First-principles data

According to PET-MAD-S 1.6 (machine-learned potential), ordered InP₀.₈₇₅As₀.₁₂₅ in Cm, no. 8 has a Debye temperature derived from elastic moduli of 275.2 K.
According to SevenNet-0 (machine-learned potential), CdPb₃S₄ in Pmmm, no. 47 has a min. optical phonon freq. at Γ (imag. as negative) of -57.24 cm⁻¹.
According to rSCAN, a sheet of ZrPbBr₆ (under an in-plane biaxial strain of +3%) has an IP of 7.47 eV.
According to r2SCAN, Ag in Fm3̄m, no. 225 has an atomic volume of 17.3 Å^3/atom. Experiment gives it a volume of 17.06 Å³/atom (diffraction).
According to PBEsol, AlInHg in F4̄3m, no. 216 has a calculated electronic band gap of 0.00 eV.
According to LAK, YScAlN3 in P3m1 has a calculated electronic band gap of 0.95 eV.
According to HSE06, rock-salt GaN has a calculated electronic band gap of 1.87 eV. In experiments on GaN (P63mc), the band gap is 3.45 eV (298 K, direct).
At the PBEsol level, ordered KBeAs₀.₅P₀.₅ in P6̄m2, no. 187 shows a density ρ of 2.622 g/cc, an average nearest-neighbor distance ⟨d_NN⟩ of 2.578 Å, a lattice parameter a of 3.797 Å, a unit cell dimension c of 10.26 Å and an average distance from the P site to its 3 nearest neighbors of 2.192 Å.
At the LDA level, L12 Cu₃Pd ((001) plane strained biaxially by +2%) shows an atomic volume of 11.9 Å^3/atom. Experimentally, unstrained Cu3Pd (Pm-3m) has a volume of 12.56 Å³/atom (diffraction).
According to B3LYP, matlockite-type SrFBr in P4/nmm, no. 129 has a calculated electronic band gap of 6.85 eV.
At the PET-OMAD-S (machine-learned potential) level, Ga₆PAs₅ in P3m1, no. 156 shows an atomic volume of 22.3 Å^3/atom.
At the GFN1-xTB (tight binding) level, ordered W₀.₅Mo₀.₅S₀.₇₅Se₁.₂₅ in P3m1, no. 156 ((0001) plane strained biaxially by -1.5%) shows a calculated electronic band gap of 0.88 eV.
According to PBEsol, NbTi₃Si₂Ge₂ in Pmmm, no. 47 (at p = 8 GPa) has an atomic volume of 14.4 Å^3/atom.
According to LDA, hexagonal diamond Si in P6₃/mmc, no. 194 has an atomic volume of 19.6 Å^3/atom. When Si (Fd-3m) is measured, the volume is 20.02 Å³/atom (diffraction).
According to PET-OMAD-S (machine-learned potential), Fe2Si5 in P4/mmm (-1.5% biaxial strain in the (001) plane) has an atomic volume of 12.6 Å^3/atom.
At the r2SCAN level, Cu₄Ag₂PtNi in P4/mmm, no. 123 (remark: doubtful: it includes the strain energy of another functional's geometry) shows a formation energy per atom of 0.06 eV atom⁻¹.
At the PBEsol level, SnCu₂Te₃ in Cc, no. 9 shows an electronic density of states near the Fermi level (within about 0.4 eV) of 0.332 states/eV per atom.
At the PBE0 level, WSSe in P3̄m1, no. 164 (under uniaxial strain of +2.4% in the [11̄00] direction) shows a calculated electronic band gap of 1.90 eV. When WSSe (P3m1) is measured, the optical gap is 1.89 eV (film, 1 layer, 4 K, reflectance contrast and photoluminescence).
According to PBEsol, GaSc₃YN₅ in R3m, no. 160 has a calculated minimum vertical band gap of 1.169 eV.
According to PET-OMAD-S (machine-learned potential), BaSrTi2O6 in P4/mmm (-1.5% uniaxial strain along [001]) has a min. optical phonon freq. at Γ (imag. as negative) of -148.4 cm⁻¹.
According to PBEsol, perovskite MgKH₃ ((001) plane strained biaxially by +0.75%) (remark: without LO-TO splitting) has a highest phonon wavenumber at q = 0 (without LO–TO splitting) of 1238 cm⁻¹.
At the PBEsol level, ordered ScIn₀.₅Ga₀.₅O₃ in Cm, no. 8 shows a lattice parameter a of 13.00 Å, a lattice parameter b of 3.233 Å, a unit cell dimension c of 6.149 Å, a density ρ of 4.889 g/cc, an average nearest-neighbor distance ⟨d_NN⟩ of 1.962 Å and a ∠(a, c) of the conventional cell of 103.2 degrees.
According to mBJ, B₂S₂Te in I4₁md, no. 109 (at p = 4.5 GPa) has a hole effective mass m_h* harmonically averaged over directions of 0.880 m_0.
According to EAM (force field), Al₂AgNi in R3̄m, no. 166 (remark: doubtful: it relaxed to a cell whose proportions differ from the given one's by over 8%; without LO-TO splitting) has a highest phonon wavenumber at q = 0 (without LO–TO splitting) of 279 cm⁻¹.
According to PET-MAD-S 1.6 (machine-learned potential), ordered Sn₀.₀₆₂₅Ge₀.₅₆₂₅Si₀.₃₇₅ in P3m1, no. 156 has a formation energy per atom of 0.04 eV atom⁻¹.
According to r2SCAN, SnAuAg₂ in F4̄3m, no. 216 (cell parameters taken from Li₂AuSn) has an average nearest-neighbor distance ⟨d_NN⟩ of 2.804 Å and an average distance from the Ag site to its 8 nearest neighbors of 2.804 Å.
According to PBEsol, Ni₂ScSi₂ in I4/mmm, no. 139 has a density ρ of 5.348 g/cc, an average nearest-neighbor distance ⟨d_NN⟩ of 2.382 Å, a lattice parameter a of 3.776 Å, a unit cell dimension c of 9.517 Å and an average distance from the Sc site to its 18 nearest neighbors of 3.043 Å. In the lab, Ni2ScSi2 (I4/mmm) shows a = 3.806, c = 9.579 Å (tetragonal).
At the LAK level, ordered GaAs₀.₅Sb₀.₅ in P4̄m2, no. 115 shows an electronic density of states near the Fermi level (within about 0.2 eV) of 0.361 states/eV per atom.
According to EAM (force field), Au5Ag in P2/m (+2.4% biaxial strain in the (001) plane) has an atomic volume of 17.2 Å^3/atom.
At the PBE0 level, Ba2SnTiO6 in P4/mmm shows a calculated minimum vertical band gap of 4.193 eV.
At the r2SCAN+rVV10 level, CrLiCsO₄ in F4̄3m, no. 216 ((111) plane strained biaxially by +3%) shows an atomic volume of 19.5 Å^3/atom.
At the PET-MAD-S 1.6 (machine-learned potential) level, LiRhIn2 in Fm-3m shows a min. optical phonon freq. at Γ (imag. as negative) of 138.4 cm⁻¹.